Computed values

Mn3Ga [Pm], +0.75% biaxial strain in the (001) plane by GGA-PBE -> theoretical energy band gap 0.00 eV [lab value: unstrained Mn3Ga (tetragonal DO22, I4/mmm): band gap = 0 eV (a metal, no gap)]
trigonal F6GeK2, +1.5% [0001] uniaxial strain by GGA-PBEsol (remark: without LO-TO splitting) -> highest phonon wavenumber at q = 0 (without LO–TO splitting) 582 cm^-1 [lab value: unstrained F6GeK2 (P-3m1): highest zone-centre phonon = 630 cm⁻¹ (powder, Raman)]
S8VW3 [Imm2], -0.5% [100] uniaxial strain by PBE+D3(BJ) -> cell volume per atom 17.0 Å³/atom
AlGaIn2P4 [I-4], +2% equibiaxial strain in (100) by GGA-PBEsol -> conduction-band effective mass 0.10 m0
N5Ta3 [Imm2] by GLLB-SC -> hole eff. mass (directional harmonic avg.) 0.749 m0
C3Hf2N2NbZr2 [Imm2], -4.5% equibiaxial strain in (100) by GGA-PBEsol -> DOS near EF (about ±0.2 eV) 0.244 states/eV per atom, elastic strain energy 97.09 meV atom⁻¹, average in-plane stress (tensile positive) -31.08 GPa
cubic perovskite AgO3Ta, +4.5% equibiaxial strain in (001) by GW (G₀W₀@PBE) -> theoretical Eg^dir 3.311 eV
SnS2 [P63/mmc] by r2SCAN+D3(BJ) (remark: doubtful: so small a gap may close between the k-points) -> theoretical energy band gap 0.07 eV [lab value: SnS2 (phase not stated): band gap = 2.18 eV (bulk)]
ordered WS0.5Se1.5 [P-3m1] by DFT-LDA -> theoretical Eg^dir 0.985 eV
CdI2-type HfTe2 by r2SCAN+D3(BJ) -> calculated density 7.818 g/cm^3, mean distance to the closest neighbouring atom 2.878 Å, lattice parameter a 3.968 Å, lattice constant c 6.755 Å, avg. NN distance at the Te site (3 neighbors) 2.878 Å [lab value: a = 3.95, c = 6.66 Å (hexagonal)]
ordered HgSe0.2Te0.8 [R3m] by Stillinger-Weber (force field) -> cell volume per atom 32.5 Å³/atom
CoPb2S4Zn [P4/mmm], 1 GPa by GGA-PBEsol -> cell volume per atom 23.6 Å³/atom
inverse trirutile Cr2O6Te, +0.75% equibiaxial strain in (001) by LDA+U (remark: not the ground state) -> maximum atom-resolved spin moment 2.816 μ_B [lab value: unstrained Cr2O6Te (P42/mnm): ordered moment = 2.45 μB (for Cr, 4.2 K)]
Fe4Ni5Pt [P2/m], -4.5% equibiaxial strain in (100) by GGA-PBEsol -> lattice parameter a 6.299 Å, b-axis lattice constant 2.424 Å, lattice constant c 7.205 Å, calculated density 11.04 g/cm^3, mean distance to the closest neighbouring atom 2.394 Å, shortest bond length from Ni to its first coordination sphere 2.363 Å
IrSi [Pm-3m] by GGA-PBE (remark: without LO-TO splitting) -> highest phonon wavenumber at q = 0 (without LO–TO splitting) 177 cm^-1
ordered Sn0.5Ge0.25Si0.25 [R3m] by GGA-PBEsol (remark: doubtful) -> elastic stiffness c44 30.40 GPa, Poisson's ratio (Hill) 0.254, empirical-model Hv 5.046 GPa, aggregate compressional wave velocity VP 4.469 km s⁻¹, vt (polycrystal) 2.566 km s⁻¹, Debye temperature from elastic wave velocities 280.6 K
B5N6Sc [P3m1] by GGA-PBE -> calculated density 3.587 g/cm^3, mean distance to the closest neighbouring atom 1.609 Å, lattice parameter a 2.666 Å, lattice constant c 13.77 Å, avg. NN distance at the Sc site (4 neighbors) 1.982 Å
BiO3Ru [R3c] by GGA-PBEsol -> DOS near EF (about ±0.2 eV) 0.618 states/eV per atom
H2NbO6Ta [C2/c] by GGA-PBE -> calculated density 4.747 g/cm^3, mean distance to the closest neighbouring atom 1.508 Å, lattice parameter a 5.544 Å, b-axis lattice constant 9.500 Å, lattice constant c 9.912 Å, cell angle beta (conventional cell) 94.68 degrees
ordered Sn0.5Ge0.5Te2 [Cmc21], -0.75% equibiaxial strain in (010) by rev-vdW-DF2 -> cell volume per atom 30.9 Å³/atom
AsBiNi2 [P-6m2], -0.75% equibiaxial strain in (0001) by PET-MAD-S 1.6 (machine-learned potential) -> elastic strain energy 0.781 meV atom⁻¹, average in-plane stress (tensile positive) -0.972 GPa
Nb2Ru9Ta [P4/mmm], -2.4% [110] uniaxial strain by GGA-PBE -> average transverse strain 0.688 %
Ag3Sn [Pm-3m] by GGA-PBEsol -> calculated density 10.11 g/cm^3, mean distance to the closest neighbouring atom 2.950 Å, lattice parameter a 4.172 Å, avg. NN distance at the Sn site (12 neighbors) 2.950 Å [lab value: Ag3Sn (Cu3Ti type (oP8), Pmmn): density = 9.93 g/cm³]
ordered In0.5Ga0.5S [I4/mcm], input structure in space group P4/ncc by PET-OMAD-S (machine-learned potential) (remark: doubtful: it includes the strain energy of another functional's geometry) -> energy difference ΔE with respect to the P-6m2 phase -22.69 meV atom⁻¹
Ge2O8SiSn [C2/m], +0.5% [001] uniaxial strain by GGA-PBEsol -> hole eff. mass (directional harmonic avg.) 1.353 m0, elastic strain energy 0.121 meV atom⁻¹, uniaxial stress σ (positive in tension) 1.022 GPa
Ir3Co7 [P3m1], -0.5% biaxial strain in the (0001) plane by GGA-PBEsol -> magnetization M 1.13 μB/atom
GeTe2Zn [P4/mmm] by GGA-PBE -> DOS near EF (about ±0.2 eV) 0.252 states/eV per atom, average band velocity magnitude at EF 5.705 10⁵ m/s
alpha-quartz O2Si by GGA-PBEsol -> cell volume per atom 12.9 Å³/atom [lab value: volume = 12.56 Å³/atom (diffraction)]
1T'-MoTe2, +4.5% equibiaxial strain in (001) by MS2 -> theoretical energy band gap 0.00 eV [lab value: MoTe2 (P21/m): band gap = 0.01 eV (film, 1 layer, Arrhenius fit of resistance near charge neutrality)]
InN6Sc4Y [C2/m] by rSCAN (remark: doubtful: it includes the strain energy of another functional's geometry) -> formation energy per atom -1.77 eV atom⁻¹
Bi2O2Se [I4/mmm], -1.5% [001] uniaxial strain by GGA-PBE -> frequency of the lowest Γ-point optical mode (negative values denote imaginary frequencies) 26.45 cm^-1
InNb6Sn [Pm-3] by MACE-MPA-0 (machine-learned potential) -> cell volume per atom 19.0 Å³/atom